According to AM05, RbMgCuTe2 in I-4m2 has an average volume per atom of 29.7 Å³/atom.

At the GGA-PBEsol level, the uranium germanide UGe3 in Pm-3m, #221 shows an average volume per atom of 17.7 Å³/atom. Experiment gives UGe3 (Pm-3m) a volume of 18.60 Å³/atom (diffraction).

At the r²SCAN level, Ba2Mg4CoPt intermetallic in Amm2, #38 (Amm2 atomic arrangement with 67% mixed pairs) shows an a-axis length of 8.388 angstrom, a b of 4.400 angstrom, a c of 11.84 angstrom, a ρ_calc of 4.757 g/cm3 and a mean nearest-neighbour distance of 2.893 angstrom.

According to PBEsol+SOC, SrGeS3 in Pm-3m, #221 has a DOS near EF (about ±0.2 eV) of 0.474 states/eV per atom.

According to SevenNet-l3i5 (machine-learned potential), SrCa5Ir2O12 in P1 has a formation enthalpy of -2.12 eV atom⁻¹.

According to GGA-PBEsol, ordered Cs1.5Li1.5As in R-3m, #166 has a formation enthalpy of -0.49 eV atom⁻¹.

At the PET-OMAD-S (machine-learned potential) level, ordered Ga0.5In0.5P0.75As0.25 in Cmm2, #35 (ordered, space group P1) shows a total-energy difference E − E(ordered Cmm2) of -0.243 meV/atom.

At the HSEsol level, Co7Ga intermetallic in I4/mmm, #139 (remark: doubtful) shows an average volume per atom of 11.2 Å³/atom.